Crystal & Space group & Case & Theory & Remark & Result & observed \\
\hline
rhombohedral Zn$_2$Cd$_2$MgS$_5$ & R3m, No. 160 & substitutional Se impurity at the S site (SeS) (site 2 of 5), 1 in every 20 substituted & r²SCAN+D3(BJ) & doubtful: it includes the strain energy of another functional's geometry & substitution energy 0.6 eV & - \\
(11$\bar{2}$0)-oriented hexagonal Mg$_2$PCl surface & P$\bar{6}$m2, No. 187 & 6.7 Å thin film & PBE0@PBE & - & IP 5.8 eV & - \\
(0 1 0)-oriented monoclinic ZnMg$_3$O$_4$ surface & C2/m, No. 12 & 7.5 Å thin film & GGA-PBEsol & - & theoretical band gap E$_g$ 1.3 eV & - \\
(1 1 0)-oriented monoclinic ThBaTe$_4$ surface & C2/m, No. 12 & 17.1 Å thin film & r²SCAN & - & IP 4.7 eV & - \\
Fe3Co2 & - & (0001) film, about 8 Å thick ({111} on the underlying cubic axes), with Pd for the outermost Co & GGA-PBEsol & - & electron work function 4.5 eV & - \\
monoclinic Sn$_3$GeSi$_2$N$_8$ & Pm, No. 6 & - & GGA-PBE & - & lattice parameter a 8.124 Å; length of lattice vector b 3.198 Å; length of lattice vector c 8.365 Å & - \\
hexagonal GaInTe$_2$ & P6$_3$mc, No. 186 & nanosheet, 3-layer & optB86b-vdW & doubtful & IP 4.9 eV & - \\
tetragonal Hg$_2$SnCdTeS$_3$ & I4/mmm, No. 139 & - & GGA-PBE & doubtful & N(E) within ~0.4 eV of E$_F$ 0.254 states/eV per atom & - \\
orthorhombic SnCuMn$_2$ & Ama2, No. 40 & - & GGA-PBEsol & - & net spin moment 1.1 Bohr magnetons per atom & - \\
(1 0 0)-oriented monoclinic Ga$_6$P$_5$As surface & C2, No. 5 & 5.9 Å thin film & GGA-PBE & - & γ$_{surf}$ 0.8 J m⁻² & - \\
monoclinic SnGeSiN$_4$ & P2$_1$/m, No. 11 & - & PET-OMat-S (machine-learned potential) & - & atomic volume 13 Å³ per atom & - \\
(1 1 0)-oriented orthorhombic TaTiSi$_4$ surface & F222, No. 22 & 6.2 Å thin film & SevenNet-l3i5 (machine-learned potential) & - & γ$_{surf}$ 2.3 J m⁻² & - \\
tetragonal MoTiSr$_2$O$_6$ & I4/m, No. 87 & neutral O self-interstitial (O$_{i}$), 30-atom simulation cell & GGA-PBEsol & - & max. displacement of host atoms 1.035 Å & - \\
(1 0 0)-oriented tetragonal BiSi$_2$TaO$_8$ surface & I$\bar{4}$m2, No. 119 & 6.9 Å thin film & GGA-PBE & - & γ$_{surf}$ 0.5 J m⁻² & - \\
trigonal HgMg$_2$S$_2$Se & P3m1, No. 156 & substitutional Sb impurity at the Se site (SbSe), 1 in every 4 substituted & HSE & - & theoretical ε(lowest unoccupied) − ε(highest occupied) 0.000 eV & - \\
Ga3SeS2 & C2/m & sheet, 2 layers & PBEsol+D3 & - & electron affinity χ 4.0 eV & - \\
rhombohedral Co$_3$CrO$_8$ & R$\bar{3}$m, No. 166 & nanosheet, 1-layer & LDA & - & electron work function 7.8 eV & - \\
trigonal Ga$_5$Al$_3$Te$_2$Se$_3$S$_3$ & P3m1, No. 156 & - & PET-OMat-S+D3(BJ) (machine-learned potential) & - & c$_{44}$ 9.81 GPa; frequency of the highest optical mode at Γ in the computed cell 405.8 1/cm; energy of mixing ΔE$_{mix}$ (reference states: Ga$_8$Te$_2$Se$_3$S$_3$ and Al$_8$Te$_2$Se$_3$S$_3$, both in space group P3m1) -11.46 meV atom⁻¹ & - \\
Ga2NP & R3m & (11-20) surface, 5.3 Å film & GGA-PBE & - & γ$_{surf}$ 0.7 J m⁻² & - \\
(0 1 0)-oriented monoclinic Al$_2$GaYN$_4$ surface & C2/m, No. 12 & 6.1 Å thin film & GGA-PBEsol & - & electron affinity χ 2.8 eV & - \\
hcp Ni & P6$_3$/mmc, No. 194 & - & GGA-PBEsol & - & N(E) within ~0.2 eV of E$_F$ 1.964 states/eV per atom; mean Fermi velocity ⟨v$_F$⟩ 2.201 10⁵ m/s; near-E$_F$ spin polarization -83.28 %; maximum spin magnetic moment on a single atom 0.704 μB & Ni (Fm-3m): ordered moment 0.6 μB (for Ni, reduced to saturation at 0 K) \\
(0001)-oriented beta-MoSi$_2$ surface & P6$_2$22, No. 180 & 6.6 Å thin film & HSE & - & theoretical band gap E$_g$ 0.0 eV & - \\
trigonal AlGa$_2$PSb$_2$ & P3m1, No. 156 & neutral antisite Al on the Sb sublattice (AlSb) (next to 1 Al and 3 Ga), 24-atom simulation cell & PBEsol+D3 & - & N(E) within ~0.4 eV of E$_F$ 0.203 states/eV per atom & - \\
monoclinic AlGa$_7$Sb$_2$PAs$_5$ & Pm, No. 6 & - & PET-MAD-S 1.6 (machine-learned potential) & - & bulk modulus 62 GPa & - \\
(1 0 0)-oriented orthorhombic TaScO$_4$ surface & Cmmm, No. 65 & 13.3 Å thin film & r²SCAN & - & electron affinity χ 5.7 eV & - \\
Ta2Nb2As4Sb3P & Cm & - & GGA-PBEsol & - & average distance between P and its 6 nearest neighbours 2.701 Å; average distance between Sb and its 6 nearest neighbours 2.848 Å & - \\
ordered CdHf0.5Zr0.5O3 & R3, no. 146 & - & MACE-MPA-0 (machine-learned potential) & - & speed of sound (shear waves, polycrystal) 2.222 km s⁻¹; Debye temperature from elastic constants 311.6 K & - \\
monoclinic GaAlO$_3$ & C2/m, No. 12 & - & GGA-PBE & - & theoretical smallest direct gap 3.598 eV & GaAlO3 (alloy, R-3c): band gap 6.45 eV (film, XPS energy-loss onset) \\
trigonal Te$_2$MoO$_9$ & P$\bar{3}$m1, No. 164 & - & GGA-PBEsol & - & electron effective mass 0.23 m_e & - \\
monoclinic GeSi$_2$N$_4$ & Pm, No. 6 & neutral antisite Ge on the Si sublattice (GeSi) (site 2 of 4), 28-atom supercell, elemental reference states & GGA-PBEsol & - & E$_{form}$ 2.3 eV & - \\
spinel Cr$_2$CdS$_4$ & Fd$\bar{3}$m, No. 227 & neutral antisite Cr on the Cd sublattice (CrCd), 28-atom simulation cell & GGA-PBE & - & total magnetic moment per cell 28 μB; maximum spin magnetic moment on a single atom 3.198 μB & - \\
(0 0 1)-oriented orthorhombic WCoP surface & Pnma, No. 62 & 6.7 Å thin film & GGA-PBE & - & electron work function 4.3 eV & - \\